Measurements on InSe (P63/mmc) find a band gap of 1.34 eV (as the energy of the lowest free exciton, at 17 K, by optical absorption, on a single crystal). Calculations on beta-indium monoselenide (+2.4% shear strain between [1-100] and [11-20]) with B3PW91 yield a computed minimum vertical band gap of 1.574 eV.
Calculations on trigonal As4 Hg1 Mg4 Zn1 (space group P3m1) (-4.5% uniaxial strain along [0001], other dimensions held) with DFT-PBEsol (remark: doubtful: the gap is so narrow that the bands may be crossed or inverted) yield a computed minimum vertical band gap of 0.491 eV.
With DD-r²SCANH, we obtain for monoclinic Al1 O4 W1 (space group C2/m) (+3% biaxial strain in the (100) plane, other dimensions held) a computed minimum vertical band gap of 2.667 eV.
With DFT-PBEsol, we obtain for BeZn2SeTe2 (space group P3m1) a computed minimum vertical band gap of 0.851 eV.
Experiment gives unstrained WS2 (3R, R3m) a smallest direct gap of 2.06 eV (77 K, A exciton transition energy, exciton binding not added). Calculations on 3R-tungsten disulfide (+1.5% uniaxial strain along [1-100], other dimensions held) with HSE06+D3 yield a computed minimum vertical band gap of 2.293 eV, a strain-induced change in total energy of 2.760 meV/atom and a σ (uniaxial, tension positive) of 3.750 GPa.
Calculations on a nanosheet of ordered SnSe₀.₅Te₀.₅ with evGW0@r²SCAN yield a computed minimum vertical band gap of 1.078 eV.
With r²SCANh, we obtain for trigonal H2 O6 P2 Zr1 (space group P-3m1) (+1.6% biaxial strain in the (0001) plane) a computed minimum vertical band gap of 5.648 eV.
With DFT-HSE06, we obtain for Mg2CdTe3 (space group I4/mmm) a computed minimum vertical band gap of 0.925 eV.
Calculations on rhombohedral Sb4 Se3 (space group R-3m) (+1.5% biaxial strain in the (0001) plane) with B1WC (remark: doubtful: the k-points may have missed a band edge, or a crossing of bands) yield a computed minimum vertical band gap of 0.411 eV.
With HSE06+D3(BJ), we obtain for orthorhombic C₃H₅Cl₅NNb (space group Pna2₁) a computed minimum vertical band gap of 3.676 eV.
Calculations on monoclinic Al1 In1 P1 Sb1 (space group Pm) with r²SCAN+rVV10 yield a computed minimum vertical band gap of 0.480 eV.
With DD-RSH-CAM, we obtain for SrGeF6 (space group Fm-3m) a computed minimum vertical band gap of 14.21 eV.
With DFT-HSE06, we obtain for hexagonal Na1 Nb1 S2 (space group P-6m2) (-2% biaxial strain in the (0001) plane) a computed minimum vertical band gap of 2.129 eV, a harmonic average of the effective mass of holes over crystal directions of 0.639 m₀, a strain-induced change in total energy of 9.962 meV/atom and an average in-plane stress (tensile positive) of -4.628 GPa.
Calculations on In4Sn3PbTe4 (space group Pm) (on the lattice of In4PbGe3Te4) with HISS yield a computed minimum vertical band gap of 0.449 eV.
Calculations on α-yttrium fluorosulfide with MS-B86bl yield a computed minimum vertical band gap of 1.726 eV.
Calculations on Ca2LaNbO6 (space group P21/c) (+1% uniaxial strain along [001]) with DFT-PBEsol yield a computed minimum vertical band gap of 3.530 eV.
In experiments on Ca2SnO4 (Pbam), the band gap is 5.05 eV. Calculations on tetragonal calcium orthostannate (space group I4/mmm) with DFT-PBEsol yield a computed minimum vertical band gap of 3.344 eV.
With HSE06+D3(BJ), we obtain for C12H18P2O5 (space group P1) (at 1.5 GPa) a computed minimum vertical band gap of 2.712 eV.
Calculations on triclinic C₁₂H₁₄Cl₂N₂O₈ (space group P-1) with evGW@r²SCAN yield a computed minimum vertical band gap of 7.184 eV.
In experiments on SiP (Cmc21), the band gap is 1.71 eV. Calculations on trigonal silicon phosphide (space group P-3m1) with PBE0 yield a computed minimum vertical band gap of 3.333 eV.
With HISS, we obtain for monoclinic C2 N2 O6 S2 (space group C2/c) (at 4.5 GPa) a computed minimum vertical band gap of 6.024 eV.
When PbCl2 (Pnma) is measured, the band gap is 4.86 eV (probably a direct gap, at an unstated temperature, from optical spectra, on microcrystals embedded in NaCl). With DSH, we obtain for cotunnite (lead chloride) (+0.75% shear strain between [010] and [100]) a computed minimum vertical band gap of 5.808 eV.
Calculations on B6P5As (space group Cm) (+2.25% shear strain between [001] and [010]) with GW (G₀W₀@HSE06) yield a computed minimum vertical band gap of 2.252 eV.
Calculations on ZrSnPt2Se8 (space group P1) (+2% biaxial strain in the (001) plane) with DFT-HSE06 yield a computed minimum vertical band gap of 1.515 eV.
With DFT-HSE06, we obtain for tetragonal As1 S4 Sc1 (space group I-4) (remark: doubtful: it relaxed to a cell whose proportions differ from the given one's by over 8%) a computed minimum vertical band gap of 2.431 eV, a harmonic average of the effective mass of holes over crystal directions of 1.829 m₀, a G_VRH of 4.03 GPa, an isotropic Young's modulus in the Voigt–Reuss–Hill (VRH) scheme of 10.81 GPa, a c11 of 21.44 GPa and a c12 of 7.63 GPa.
Calculations on triclinic C2 Ge1 N2 Se2 (space group P-1) with mTASK yield a computed minimum vertical band gap of 2.754 eV.
With DFT-r2SCAN, we obtain for monoclinic Cd3 I3 Sb1 (space group Pm) a computed minimum vertical band gap of 1.184 eV.
Calculations on NaIBr2 (space group R-3m) with PBEsol+D3 (remark: doubtful: it relaxed to a cell whose proportions differ from the given one's by over 8%) yield a computed minimum vertical band gap of 0.735 eV.
When SiO2 (P42/mnm) is measured, the optical gap is 8.75 eV (single crystal, 290 K, optical absorption threshold). Calculations on coesite (silica) with DD-RSH-CAM yield a computed minimum vertical band gap of 10.64 eV and a median optical transition energy of 18.62 eV.
With r²SCAN-L, we obtain for monoclinic Se2 Sr1 (space group C2/c) a computed minimum vertical band gap of 0.809 eV.
With HSE06+D3, we obtain for monoclinic C₆H₇N₃OS (space group P2₁/c) a computed minimum vertical band gap of 3.469 eV.
Calculations on tetragonal carbon dioxide (space group P4₂/mnm) with evGW0@r²SCAN yield a computed minimum vertical band gap of 11.65 eV.